Computed values

PBEsol run on α-quartz SiO2 (space group P3121) finished: cell parameter a = 4.958 Å, unit-cell parameter c = 5.453 Å, density = 2.578 g/cm^3, average nearest-neighbor distance ⟨d_NN⟩ = 1.621 Å, minimum first-shell distance around O = 1.621 Å, maximum first-shell O–neighbour separation r_max = 1.625 Å; vs lab value: a = 4.903, c = 5.393 Å (quartz), density 2.66 g/cm³ (quartz (low), X-ray density)
WC run on ordered Sc0.5Al0.5N (space group R-3m, no. 166) finished: CBM effective mass = 0.36 mₑ
PBE+rVV10L run on fluorite-type cobalt disilicide, +1.5% [001] uniaxial strain finished: lowest ω_opt(Γ) (< 0 if imaginary) = 315.0 cm^-1
PBE run on Al3N2Sb (space group P3m1, no. 156) finished: computed electronic band gap = 0.00 eV
PET-OMAD-S (machine-learned potential) run on δ-titanium hydride (space group Fm-3m, no. 225) finished: V/N = 7.0 Å³ per atom; vs lab value: volume 7.25 Å³/atom (diffraction)
PET-OMat-S (machine-learned potential) run on zincblende zinc sulfide finished: V/N = 20.2 Å³ per atom; vs lab value: volume 19.09 Å³/atom (diffraction)
PET-OMat-S (machine-learned potential) run on A15 V3Au finished: V/N = 14.5 Å³ per atom; vs lab value: V3Au (Pm-3m): volume 15.57 Å³/atom (diffraction)
TPSS run on wurtzite zinc selenide (space group P63mc, no. 186) finished: computed E_g (direct) = 1.547 eV; vs lab value: band gap 2.83 eV (wurtzite, 300 K, direct)
PBEsol run on TaTiC (space group R3m, no. 160), in the unit cell of ZrTiC finished: DOS within ~0.2 eV of E_F = 0.717 states/eV per atom, average electron speed at the Fermi level = 3.519 10⁵ m/s
LDA run on ordered Mg0.5Zn0.5O (space group P3m1, no. 156), +1.5% [0001] uniaxial strain finished: computed electronic band gap = 1.72 eV; vs lab value: Mg0.5Zn0.5O (alloy): band gap 4.5 eV (film)
PBEsol run on lanthanum scandate (LaScO3) (space group P-6m2, no. 187) finished: bulk elastic modulus = 117 GPa
PBEsol run on zinc-blende CdS (space group F-43m) (remark: doubtful) finished: linear CTE α_avg (300 K) = 3.467 10⁻⁶/K; vs lab value: CdS (hexagonal, P63mc): linear thermal expansion coefficient 4 10⁻⁶/K (300 K)
PBEsol run on 1T-niobium ditelluride (space group P-3m1, no. 164) finished: V/N = 25.4 Å³ per atom; vs lab value: NbTe2 (C2/m): volume 26.20 Å³/atom (diffraction)
PBEsol run on AuCu3-type ScIn3 finished: electron-phonon coupling parameter = 0.511, electronic mean free path at room temperature = 8.505 nm
PET-OMAD-S (machine-learned potential) run on anti-CdCl2-type cesium oxide (space group R-3m, no. 166), under 1.5 GPa finished: Voigt–Reuss–Hill shear modulus = 13.45 GPa, aggregate Young's modulus Y (VRH) = 32.43 GPa, elastic stiffness c11 = 32.23 GPa, elastic stiffness c12 = 8.62 GPa, elastic stiffness c13 = 10.76 GPa, elastic stiffness c33 = 42.42 GPa
HSE03 run on cubic aluminum arsenide, (111) biaxial strain, ε = -0.8% finished: computed electronic band gap = 1.89 eV; vs lab value: unstrained AlAs (zincblende, F-43m): band gap 2.15 eV (300 K, indirect, excitonic gap, photoluminescence)